{"compound": "InB2N3", "space_group": "Fmm2, No. 42", "method": "rVV10", "volume per atom [Å³ per atom]": 11.3}
{"compound": "trechmannite (AgAsS2)", "method": "PBEsol", "volume per atom [Å³ per atom]": 20.5, "experiment": "volume 21.44 Å³/atom (diffraction)"}
{"compound": "CsBaSb4", "space_group": "Pm", "system": "-0.5% biaxial strain in the (100) plane", "method": "PBE", "volume per atom [Å³ per atom]": 40.9}
{"compound": "6H-zinc(II) sulfide", "system": "-0.8% biaxial strain in the (0001) plane", "method": "Stillinger-Weber (force field)", "volume per atom [Å³ per atom]": 19.6, "experiment": "unstrained ZnS (8-layer polytype, P63mc): volume 19.71 Å³/atom (diffraction)"}
{"compound": "alpha-zirconium", "system": "+1% uniaxial strain along [11-20]", "method": "r2SCAN", "volume per atom [Å³ per atom]": 23.6, "experiment": "unstrained Zr (P63/mmc): volume 23.28 Å³/atom (diffraction)"}
{"compound": "Ga5InN4As2", "space_group": "P3m1, No. 156", "method": "PBEsol", "volume per atom [Å³ per atom]": 15.1}
{"compound": "FeCo3PdNi3", "space_group": "P-4m2", "system": "-2.4% uniaxial strain along [001]", "method": "PBEsol", "volume per atom [Å³ per atom]": 11.0}
{"compound": "In2Sb2Se3Te3", "space_group": "Imm2, No. 44", "system": "-2% uniaxial strain along [001]", "method": "PET-MAD-S 1.6 (machine-learned potential)", "volume per atom [Å³ per atom]": 28.3}
{"compound": "wurtzite indium monoantimonide", "space_group": "P63mc, No. 186", "system": "+2% biaxial strain in the (11-20) plane", "method": "PBE", "volume per atom [Å³ per atom]": 37.5, "experiment": "unstrained InSb (F-43m): volume 33.85 Å³/atom (diffraction)"}
{"compound": "SmS (samarium(II) sulfide)", "space_group": "Fm-3m, No. 225", "system": "+2% uniaxial strain along [110]", "method": "PET-OMat-S (machine-learned potential)", "volume per atom [Å³ per atom]": 22.8, "experiment": "unstrained SmS (Fm-3m): volume 23.15 Å³/atom (diffraction)"}
{"compound": "L11 CoPt", "system": "-3% uniaxial strain along [0001]", "method": "PBEsol", "volume per atom [Å³ per atom]": 12.9, "experiment": "unstrained CoPt (P4/mmm): volume 13.34 Å³/atom (diffraction)"}
{"compound": "PtZnSb2", "space_group": "P-3m1, No. 164", "method": "SevenNet-0 (machine-learned potential)", "volume per atom [Å³ per atom]": 22.3}
{"compound": "Fe3N (triiron nitride)", "space_group": "P6322, No. 182", "system": "+2% biaxial strain in the (11-20) plane", "method": "MACE-MPA-0 (machine-learned potential)", "volume per atom [Å³ per atom]": 10.5, "experiment": "unstrained Fe3N (P6322): volume 10.58 Å³/atom (diffraction)"}
{"compound": "Ru2Ni2CuAl5", "space_group": "P2/m, No. 10", "method": "PBEsol", "volume per atom [Å³ per atom]": 12.5}
{"compound": "GaY3N4", "space_group": "P-43m, No. 215", "method": "LDA", "volume per atom [Å³ per atom]": 15.7}
{"compound": "ordered Sn0.5Ge0.5Se2", "space_group": "I-4, No. 82", "system": "-0.75% biaxial strain in the (001) plane", "method": "PET-OMat-S+D3(BJ) (machine-learned potential)", "remark": "doubtful: it relaxed to a cell whose proportions differ from the given one's by over 8%", "volume per atom [Å³ per atom]": 27.7}
{"compound": "Al5As4Sb", "space_group": "R3m", "system": "+1.6% uniaxial strain along [0001]", "method": "PBEsol", "volume per atom [Å³ per atom]": 24.4}
{"compound": "cubic Ag2O", "space_group": "Pn-3m", "method": "SevenNet-l3i5 (machine-learned potential)", "volume per atom [Å³ per atom]": 18.9, "experiment": "volume 17.98 Å³/atom (diffraction)"}
{"compound": "kesterite copper zinc tin sulphide", "system": "-2.4% biaxial strain in the (001) plane", "method": "PBEsol", "volume per atom [Å³ per atom]": 19.1, "experiment": "unstrained Cu2ZnSnS4 (I-4): volume 20.02 Å³/atom (293 K, diffraction)"}
{"compound": "NbHf3O8", "space_group": "P2/m, No. 10", "system": "+1% uniaxial strain along [010]", "method": "PBE", "volume per atom [Å³ per atom]": 12.6}
{"compound": "α-Sn", "space_group": "Fd-3m", "method": "PBE", "volume per atom [Å³ per atom]": 37.2, "experiment": "volume 34.19 Å³/atom (diffraction)"}
{"compound": "ordered Zr0.5Ti0.5N", "space_group": "P-6m2, No. 187", "method": "PET-OMat-S (machine-learned potential)", "volume per atom [Å³ per atom]": 10.9}
{"compound": "W4TaN5", "space_group": "I4/m", "system": "at 3 GPa", "method": "r2SCAN", "volume per atom [Å³ per atom]": 10.5}
{"compound": "TaN", "space_group": "P-62m", "method": "AM05", "volume per atom [Å³ per atom]": 11.2, "experiment": "volume 11.34 Å³/atom (diffraction)"}